DFT results

| Compound | Space group | System | measured | Method | Remark | Result |
|---|---|---|---|---|---|---|
| rhombohedral KB2SbO6 | R-3 | - | - | DFT-PBEsol | - | c33 56.74 GPa; c44 20.12 GPa; Poisson's ratio (Voigt–Reuss–Hill average) 0.254; longitudinal sound speed in the polycrystalline material 5.486 km s⁻¹; polycrystalline shear wave velocity 3.152 km s⁻¹; Debye temperature from elastic constants 447.5 K |
| trigonal Au2Pt7 | P-31m | cell parameters taken from Ru2Pt7 | - | DFT-PBEsol | - | c33 491.1 GPa; c44 64.55 GPa; Poisson's ratio (Voigt–Reuss–Hill average) 0.394; longitudinal sound speed in the polycrystalline material 4.486 km s⁻¹; polycrystalline shear wave velocity 1.874 km s⁻¹; Debye temperature from elastic constants 257.9 K |
| BaSnO3 | R-3 | - | BaSnO3 (Pm-3m): Poisson's ratio = 0.22 (ceramic, 298 K, 95% dense, derived from measured E and G), longitudinal speed of sound = 6.37 km/s (at 95% of full density, at room temperature, by ultrasonic pulse-echo, on a polycrystal), Debye temperature = 522 K (ceramic, from elastic constants, 95% dense, ultrasonic pulse-echo); BaSnO3 (cubic, Pm-3m): transverse speed of sound = 3.333 km/s (single crystal, 298 K, flux-grown) | AM05 | - | c33 120.7 GPa; c44 33.78 GPa; Poisson's ratio (Voigt–Reuss–Hill average) 0.327; longitudinal sound speed in the polycrystalline material 4.846 km s⁻¹; polycrystalline shear wave velocity 2.454 km s⁻¹; Debye temperature from elastic constants 321.9 K |
| rhombohedral Ta2Au2C | R-3m | - | - | DFT-PBEsol | - | c33 330.5 GPa; c44 84.08 GPa; Poisson's ratio (Voigt–Reuss–Hill average) 0.365; longitudinal sound speed in the polycrystalline material 4.168 km s⁻¹; polycrystalline shear wave velocity 1.923 km s⁻¹; Debye temperature from elastic constants 261.3 K |
| NiHgF6 | R-3 | - | - | DFT-r2SCAN | - | c33 73.83 GPa; c44 25.72 GPa; Poisson's ratio (Voigt–Reuss–Hill average) 0.341; longitudinal sound speed in the polycrystalline material 3.149 km s⁻¹; polycrystalline shear wave velocity 1.548 km s⁻¹; Debye temperature from elastic constants 222.7 K |
| W2CoNi2Si4 | P3m1 | - | - | DFT-PBEsol | - | c33 328.4 GPa; c44 111.2 GPa; Poisson's ratio (Voigt–Reuss–Hill average) 0.332; longitudinal sound speed in the polycrystalline material 5.862 km s⁻¹; polycrystalline shear wave velocity 2.940 km s⁻¹; Debye temperature from elastic constants 409.3 K |
| tetragonal Sc2FeAl4Sn2 | I4/mmm | - | - | DFT-PBEsol | - | c33 181.7 GPa; c44 21.49 GPa; Poisson's ratio (Voigt–Reuss–Hill average) 0.301; longitudinal sound speed in the polycrystalline material 5.454 km s⁻¹; polycrystalline shear wave velocity 2.911 km s⁻¹; Debye temperature from elastic constants 365.9 K |
| hexagonal Mg2CoAl | P63/mmc | cell parameters taken from Mg2PtAl | - | DFT-r2SCAN | - | c33 77.09 GPa; c44 37.71 GPa; Poisson's ratio (Voigt–Reuss–Hill average) 0.272; longitudinal sound speed in the polycrystalline material 5.630 km s⁻¹; polycrystalline shear wave velocity 3.151 km s⁻¹; Debye temperature from elastic constants 400.8 K |
| tetragonal CaAl2Te4 | I422 | - | - | DFT-HSE06 | - | c33 81.88 GPa; c44 19.08 GPa; Poisson's ratio (Voigt–Reuss–Hill average) 0.288 |
| tetragonal Zr2CoNiSb2 | P-4m2 | cell parameters taken from Zr2CoNiBi2 | - | DFT-PBEsol | - | c33 210.4 GPa; c44 56.02 GPa; Poisson's ratio (Voigt–Reuss–Hill average) 0.254; longitudinal sound speed in the polycrystalline material 5.001 km s⁻¹; polycrystalline shear wave velocity 2.870 km s⁻¹; Debye temperature from elastic constants 352.5 K |
| hexagonal NbIr2 | P6/mmm | - | - | BLYP | doubtful | c33 390.6 GPa |
| HfTaZr2Ge2 | P4mm | - | - | DFT-HSE06 | - | c33 313.1 GPa; c44 68.35 GPa; Poisson's ratio (Voigt–Reuss–Hill average) 0.339; longitudinal sound speed in the polycrystalline material 4.539 km s⁻¹; polycrystalline shear wave velocity 2.239 km s⁻¹; Debye temperature from elastic constants 281.3 K |